Computed values

Cr2N (P-31m) by B3LYP → V/N 11.1 Å^3/atom; vs expt.: volume = 9.97 Å³/atom (diffraction)
ReB4 (P6_3/mmc) by DFT-LDA → V/N 7.8 Å^3/atom